At the PBEsol level, Na<sub>3</sub>F<sub>2</sub>Cl (#71) (Immm ordering) shows an average volume per atom of 15.8 Å3/atom. According to HSE06@PBE, InGaN2 (Cm) (-4.5% uniaxial strain along [001], other dimensions held) has a calculated E<sub>g</sub>^dir of 1.705 eV. Experiment gives In0.5Ga0.5N (alloy, wurtzite, P63mc) a band gap of 1.75 eV (film, 295 K, optical absorption). At the r2SCAN level, rutile GeO<sub>2</sub> (#136) shows an average volume per atom of 9.3 Å3/atom. Measurements on it find a volume of 9.23 Å³/atom (diffraction). At the r2SCAN level, Sr2HfTiO6 (I4/m) shows an average electron effective mass of 0.82 m0. According to PBE, Al<sub>2</sub>O<sub>3</sub> (#160) (+2.4% strain applied along the [0001] axis) has a minimum optical phonon frequency ω<sub>min</sub> at the Γ point (imaginary modes negative) of 188.1 1/cm, a direction-averaged optical dielectric constant of 3.292, a long-wavelength index of refraction (isotropic average) of 1.814 and a birefringence n<sub>∥</sub> − n<sub>⊥</sub> relative to the optic axis of -0.022. Measurements on unstrained Al2O3 (corundum, R-3c) find a size of the birefringence of 0.008 (single crystal, visible). Measurements on unstrained Al2O3 (phase not stated) find an electronic permittivity of 3.1 (from n squared). Measurements on unstrained Al2O3 (sapphire, R-3c) find a refractive index of 1.768 (single crystal, at 587.6 nm). According to Stillinger-Weber (force field), Hg5SSe4 (R3m) (-1% uniaxial strain along [0001]) has an average volume per atom of 27.4 Å3/atom. According to LDA, CSi<sub>3</sub>O<sub>8</sub> (#160) has a calculated E<sub>g</sub>^dir of 5.175 eV. According to PBEsol, Mn<sub>6</sub>RuPdN<sub>2</sub> (#123) (biaxially strained by +1.5% in the (001) plane) (remark: doubtful) has a net magnetization of 1.25 μB per atom. At the PBEsol+D3 level, In<sub>4</sub>Al<sub>2</sub>P<sub>5</sub>Sb (#8) (remark: doubtful: it includes the strain energy of another functional's geometry) shows a formation enthalpy of -0.23 eV/atom. According to MACE-MPA-0+D3(BJ) (machine-learned potential), cubic PbTiO<sub>3</sub> (initialized in Pm-3m symmetry) has an average volume per atom of 12.3 Å3/atom. As measured, PbTiO3 (P4mm) has a volume of 12.62 Å³/atom (298 K, diffraction). At the MACE-MPA-0 (machine-learned potential) level, γ-CuCl (+1% strain applied along the [001] axis) shows a strain energy per atom of 0.104 meV/atom and a uniaxial tensile stress (negative in compression) of 0.160 GPa. According to PBE+D3, In3GaSbAs3 (Pmm2) has an average volume per atom of 29.2 Å3/atom. According to PBE, perovskite SrVO<sub>3</sub> (biaxially strained by +1% in the (111) plane) has a net magnetization of 0.00 μB per atom. At the rev-vdW-DF2 level, Ti<sub>2</sub>Cl<sub>3</sub>I<sub>3</sub> (#38) shows a net magnetization of 0.03 μB per atom. At the AIREBO (force field) level, a two-dimensional (2D) nanosheet of C (biaxially strained in plane by +2%) shows a strain energy per atom of 25.73 meV/atom and a mean normal membrane stress (tension positive) of 7.691 N/m. According to LDA, Al<sub>2</sub>AsBi (#156) (in the unit cell of Al<sub>2</sub>AsSb) has a bulk modulus B<sub>0</sub> of 68 GPa. According to HSE06@PBE, MgZn<sub>2</sub>O<sub>3</sub> (#8) (Cm-ordered, unlike-pair fraction 44%) has a calculated E<sub>g</sub>^dir of 3.275 eV. When MgZn2O3 (alloy, P63mc) is measured, the band gap is 3.99 eV (film, optical transmission). According to LDA, MoSeTe (P21/m) has a N(E) within ~0.4 eV of E<sub>F</sub> of 0.366 states/eV per atom. At the PET-OMat-S (machine-learned potential) level, VNbN (#156) shows a VRH shear modulus G of 87.98 GPa, a Young's modulus (Voigt–Reuss–Hill average) of 233.5 GPa, an elastic constant C<sub>11</sub> of 381.8 GPa, an elastic constant C<sub>12</sub> of 133.8 GPa, an elastic constant C<sub>13</sub> of 156.1 GPa and an elastic constant C<sub>33</sub> of 369.6 GPa. At the PBE+D3 level, willemite-II Si<sub>3</sub>N<sub>4</sub> (#220) (remark: doubtful: it includes the strain energy of another functional's geometry) shows a formation enthalpy of -1.00 eV/atom. Experimentally, Si3N4 (P63) has a formation enthalpy of -828 kJ/mol (powder, 298.15 K, fluorine combustion calorimetry). According to LDA, ε-Ag<sub>3</sub>Sn (#59) (-1.6% strain applied along the [001] axis) has an average volume per atom of 17.5 Å3/atom. In the lab, unstrained Ag3Sn (Pmmn) shows a volume of 18.49 Å³/atom (diffraction). At the PBEsol level, B2 RhAl (Pm-3m) shows a formation enthalpy of -1.09 eV/atom. Measurements on it find a formation enthalpy of -212.7 kJ/mol (powder, direct synthesis calorimetry). At the PBEsol level, Sr<sub>2</sub>RuNbO<sub>6</sub> (#123) (at 1.5 gigapascals) shows a lattice parameter a of 5.577 Å, a cell length c of 3.963 Å, a density ρ of 6.266 g cm⁻³, an average distance from each atom to its closest neighbor of 2.127 Å, a shortest Sr–neighbor distance in the first coordination shell of 2.789 Å and a d<sub>max</sub> from Sr to its first coordination shell of 2.796 Å. At the PBE level, NaLiAu2Te2 (P-3m1) shows an average volume per atom of 25.7 Å3/atom.